Calculated properties

Calculations on hexagonal Bi1 Se4 V1 in P-6m2 with r2SCAN+rVV10 yield a magnetic moment per atom of 0.17 μB per atom.

With PBEsol, we obtain for Fe2GeO in Cmmm a magnetic moment per atom of 1.23 μB per atom.

With TPSS, we obtain for rhombohedral Ni1 Pt1 in R-3m a magnetic moment per atom of 0.52 μB per atom. In the lab, Ni0.5Pt0.5 (alloy, Fm-3m) shows a saturation moment per atom of 0.22 μB (average moment per atom).

With PBE, we obtain for tetragonal Fe2 Ni1 Rh1 in P4/mmm (+1.5% uniaxial deformation along [001], cell otherwise fixed) a magnetic moment per atom of 1.90 μB per atom.

With PBEsol, we obtain for orthorhombic Fe1 Mg1 O2 in Pmmm ((001) in-plane biaxial strain of -0.5%) a magnetic moment per atom of 0.00 μB per atom.

With PBE, we obtain for tetragonal Br1 H5 K2 Os1 in I4mm (remark: not the ground state) a magnetic moment per atom of 0.22 μB per atom.

Calculations on Co6TiSiGe5 in P6mm (at 15 GPa) with PBEsol yield a magnetic moment per atom of 0.03 μB per atom.

Calculations on tetragonal Co4 Sc1 Si2 in P42/mnm with PBE yield a magnetic moment per atom of 0.00 μB per atom.

With PBE, we obtain for orthorhombic Co3 Mg1 Ni3 Sn6 in Cmm2 (+1.6% biaxial strain parallel to (001), zero out-of-plane strain) a magnetic moment per atom of 0.11 μB per atom.

With PBE+U, we obtain for orthorhombic O6 Rb1 V1 W1 in Ima2 a magnetic moment per atom of 0.00 μB per atom.

With TPSS, we obtain for D03 Fe3Ga in Fm-3m a magnetic moment per atom of 1.53 μB per atom.

Calculations on monoclinic Hf1 N3 Ti1 V1 in C2/m with LAK yield a magnetic moment per atom of 0.27 μB per atom.

Calculations on orthorhombic Fe1 Li2 O3 in Cmc21 with r2SCAN+rVV10 yield a magnetic moment per atom of 0.00 μB per atom.

With PBE+D2, we obtain for fcc cobalt a magnetic moment per atom of 1.67 μB per atom. As measured, it has a saturation moment per atom of 1.7 μB (close-packed cubic).

Calculations on TbN in Fm-3m (-1.6% uniaxial strain along [111]) with PBE yield a magnetic moment per atom of 3.03 μB per atom. In the lab, unstrained TbN (Fm-3m) shows a saturation moment per atom of 3.15 μB (0 K).

Calculations on rhombohedral O3 Ti1 V1 in R-3 ((11-20) in-plane biaxial strain of +2%) with PBE yield a magnetic moment per atom of 0.00 μB per atom.

With AM05, we obtain for trigonal Co1 Ni1 Ru2 in P3m1 a magnetic moment per atom of 0.44 μB per atom.

With optB88-vdW, we obtain for orthorhombic Fe2 Mn2 N1 in Cmmm (uniaxial [001] strain of -0.75%) a magnetic moment per atom of 1.26 μB per atom.

With r²SCAN, we obtain for cubic Cu3 Mn4 O12 Sr1 in Im-3 a magnetic moment per atom of 0.75 μB per atom.

With PBE, we obtain for LiMn2InTe4 in I-42m a magnetic moment per atom of 0.00 μB per atom.

Calculations on FeB in Pnma (-4.5% uniaxial strain along [100], other dimensions held) with PBE yield a magnetic moment per atom of 0.52 μB per atom. Experiment gives unstrained FeB (Pnma) a saturation moment per atom of 0.56 μB (extrapolated to 0 K).

Calculations on tetragonal Au2 Mn1 in I4/mmm ((001) in-plane biaxial strain of +3%) with r²SCAN yield a magnetic moment per atom of 1.39 μB per atom. When unstrained Au2 Mn1 (tetragonal, I4/mmm) is measured, the saturation moment per atom is 1.13 μB (in a saturating field, field-induced ferromagnetic state, fields up to 300 kOe, pulsed-field magnetization).

With PBE, we obtain for orthorhombic F1 P1 V1 in Cmmm (lattice fixed to that of NbPF) a magnetic moment per atom of 0.48 μB per atom.

Calculations on gamma-sodium ferrite with r²SCAN yield a magnetic moment per atom of 0.00 μB per atom. Experimentally, NaFeO2 (R-3m) has a saturation moment per atom of 1.25 μB (in a saturating field, pulsed-field magnetization to 25 T).